Within PW91, TaNbRu5Pt (Pmm2) is found to have a density of states within about 0.2 eV of the Fermi level of 0.962 states/eV per atom.

Li3Ga2 (#166) was studied in optB88-vdW, where its volume equals 15.2 Å³/atom. In the lab, Li3Ga2 (R-3m) shows a volume of 15.30 Å³/atom (diffraction).

Within optB88-vdW, Ba3Ti2SnO9 (P4/mmm) (at 8 GPa) is found to have a mean electron mass of 0.63 m_e.

hcp Co (P63/mmc) was studied in LDA, where its volume equals 10.0 Å³/atom. When Co (P63/mmc) is measured, the volume is 11.08 Å³/atom (diffraction).

Within PBEsol, YFe2Si2 (#139) (+1% isotropic strain within the (001) plane) is found to have a lattice constant a of 3.958 Å, a lattice constant c of 9.396 Å, a density of 5.793 g/cm³, a mean distance to the nearest neighbour of 2.420 Å, a shortest distance from Fe to its first shell of neighbours of 2.258 Å and a longest distance from Fe to its first shell of neighbours of 2.258 Å. Experimentally, unstrained YFe2Si2 (I4/mmm) has a = 3.923, c = 9.951 Å (powder X-ray diffraction).

CoAg3 (#187) was studied in PBE, where its density of states within about 0.2 eV of the Fermi level equals 0.711 states/eV per atom, its mean Fermi velocity equals 4.563 10⁵ m/s, its spin polarisation near the Fermi level equals -57.68 % and its largest spin moment on one atom equals 1.851 μB.

Within PBEsol, L10 CoNi (5 GPa) is found to have a net moment of 1.18 μB/atom. In experiments on CoNi (Fm-3m) at ambient pressure, the saturation moment per atom is 1.2 μB (extrapolated to 0 K and infinite field, magnetic induction).

Within r²SCAN, CuMnVF6 (P42nm) is found to have an energy of formation of -2.66 eV/atom.

anatase-type zirconia (#141) (-1.5% isotropic strain within the (001) plane) was studied in PBEsol, where its strain normal to the (001) plane equals 2.044 %.

Zn5C2Te (#189) (-1% isotropic strain within the (0001) plane) was studied in MACE-MPA-0+D3(BJ) (machine-learned potential), where its lowest optical phonon at the zone centre (negative if imaginary) equals 33.65 cm⁻¹.

Within PBEsol, InGaCuO4 (#160) (+2% strain along the [0001] axis, no transverse cell relaxation) is found to have a net moment of 0.14 μB/atom.

A 2D form of HfZrS4 (+1.6% uniaxial strain along the shortest lattice vector) was studied in MACE-MPA-0 (machine-learned potential), where its energy relative to the unstrained cell equals 2.196 meV/atom and its uniaxial stress, positive in tension equals 1.107 N/m.